First-principles data

MACE-MPA-0 (machine-learned potential) predicts that IrCa3O6 [R-3, #148] has a mean atomic volume of 14.2 Å³/atom.
Measurements on ZrNi (Cmcm) find a volume of 16.65 Å³/atom (diffraction). r2SCAN gives ZrNi [I4/mmm, #139] a mean atomic volume of 16.3 Å³/atom.